Calculated properties

GaInO3 (R-3); MACE-MPA-0 (machine-learned potential); volume: 11.5 Å³ per atom [experiment: GaInO3 (P63/mmc): volume = 11.42 Å³/atom (diffraction)]